Computed values

Crystal; Symmetry; System; Functional; Result; lab value
BaPtIn₅; P4/mmm, No. 123; -; PBEsol; "a-axis lattice constant 4.784 Å; c 7.779 Å; D_calc 8.454 g/cm³; average nearest-neighbor distance ⟨d_NN⟩ 2.981 Å"; -
TiWS₂Te₂; P6̄m2, No. 187; [112̄0] axis strained uniaxially by +2%; r²SCAN+rVV10; "a-axis lattice constant 3.442 Å; c 13.04 Å; D_calc 6.758 g/cm³; average nearest-neighbor distance ⟨d_NN⟩ 2.589 Å; shortest Te nearest-neighbour distance 2.705 Å; maximum first-shell bond length around tellurium 2.719 Å"; -
Na₃InP₂; Ibam, No. 72; -3% (001) biaxial strain; r2SCAN; "a-axis lattice constant 6.486 Å; length of lattice vector b 13.35 Å; c 6.609 Å; D_calc 2.852 g/cm³; average nearest-neighbor distance ⟨d_NN⟩ 2.709 Å; shortest Na nearest-neighbour distance 2.781 Å"; -
FeAs2O; Pmc21; -2.4% uniaxial strain along [100]; r²SCAN+D3(BJ); "a-axis lattice constant 3.416 Å; length of lattice vector b 7.439 Å; c 5.935 Å; D_calc 4.882 g/cm³; average nearest-neighbor distance ⟨d_NN⟩ 2.017 Å; shortest O nearest-neighbour distance 1.868 Å"; -
MgZn2F6; P-31m; at 16 GPa; r2SCAN; "a-axis lattice constant 4.963 Å; c 4.156 Å; D_calc 5.040 g/cm³; average nearest-neighbor distance ⟨d_NN⟩ 1.936 Å; shortest F nearest-neighbour distance 1.926 Å; maximum first-shell bond length around fluorine 1.972 Å"; -
antiperovskite Mg₃NAs; -; under 2.5 GPa; HSE06; "a-axis lattice constant 4.163 Å; D_calc 3.724 g/cm³; average nearest-neighbor distance ⟨d_NN⟩ 2.254 Å; shortest As nearest-neighbour distance 2.944 Å; maximum first-shell bond length around arsenic 2.944 Å; ΔV/V_0 -2.454 %"; -
WMoRuNi; P1̄, No. 2; -; r2SCAN; "a-axis lattice constant 3.801 Å; length of lattice vector b 3.803 Å; c 3.818 Å; D_calc 13.22 g/cm³; average nearest-neighbor distance ⟨d_NN⟩ 2.688 Å; avg. distance from Mo to its 12 NNs 2.692 Å"; -
Ca4Pd4ZnAg; C2/m; -; r2SCAN; "a-axis lattice constant 7.209 Å; length of lattice vector b 8.579 Å; c 7.203 Å; D_calc 5.865 g/cm³; average nearest-neighbor distance ⟨d_NN⟩ 2.736 Å; lattice parameter β (conventional cell) 105.2 °"; -
CuAuIn₂; P4/mmm, No. 123; under 10 GPa; r2SCAN; "a-axis lattice constant 3.495 Å; c 5.643 Å; D_calc 11.81 g/cm³; average nearest-neighbor distance ⟨d_NN⟩ 2.779 Å; avg. NN distance at the Cu site (8 neighbors) 2.824 Å"; -
HfPtS4; P-3m1; -; HSE06+D3; "a-axis lattice constant 3.564 Å; c 11.27 Å; D_calc 6.718 g/cm³; average nearest-neighbor distance ⟨d_NN⟩ 2.450 Å; shortest Pt nearest-neighbour distance 2.378 Å; maximum first-shell bond length around platinum 2.378 Å"; -
Ta₈Al; I4/mmm, No. 139; +1% (001) biaxial strain; r2SCAN; "a-axis lattice constant 9.776 Å; c 3.381 Å; D_calc 15.15 g/cm³; average nearest-neighbor distance ⟨d_NN⟩ 2.847 Å; shortest Al nearest-neighbour distance 2.851 Å; maximum first-shell bond length around aluminum 2.851 Å"; -
cotunnite-type PbBr₂; -; under 6 GPa; r2SCAN; "a-axis lattice constant 7.595 Å; length of lattice vector b 4.599 Å; c 9.200 Å; D_calc 7.585 g/cm³; average nearest-neighbor distance ⟨d_NN⟩ 2.986 Å; shortest Pb nearest-neighbour distance 2.965 Å"; "PbBr2 (Pnma): a = 8.068, b = 4.767, c = 9.466 Å (diffraction, on the paper's own axes); PbBr2 (Pnma) at ambient pressure: density 6.66 g/cm³ (given as specific gravity)"
SiC; Imm2, No. 44; under 16 GPa; r2SCAN; "a-axis lattice constant 3.003 Å; length of lattice vector b 5.533 Å; c 5.052 Å; D_calc 3.173 g/cm³; average nearest-neighbor distance ⟨d_NN⟩ 1.712 Å; shortest Si nearest-neighbour distance 1.836 Å"; SiC (α (2H), P63mc) at ambient pressure: density 3.18 g/cm³ (single crystal, whiskers)
MgHgSn2As4; I-4; -; r2SCAN; "a-axis lattice constant 6.120 Å; c 11.98 Å; D_calc 5.639 g/cm³; average nearest-neighbor distance ⟨d_NN⟩ 2.624 Å; avg. distance from As to its 4 NNs 2.632 Å"; -
ScAgF₄; P4/mmm, No. 123; -; r2SCAN; "a-axis lattice constant 3.584 Å; c 5.902 Å; D_calc 5.013 g/cm³; average nearest-neighbor distance ⟨d_NN⟩ 2.211 Å; avg. distance from Sc to its 8 NNs 2.151 Å"; -
Ca₂CuBi; Immm, No. 71; -; r2SCAN; "a-axis lattice constant 5.313 Å; length of lattice vector b 5.316 Å; c 7.515 Å; D_calc 5.518 g/cm³; average nearest-neighbor distance ⟨d_NN⟩ 3.253 Å; avg. distance from Cu to its 8 NNs 3.254 Å"; -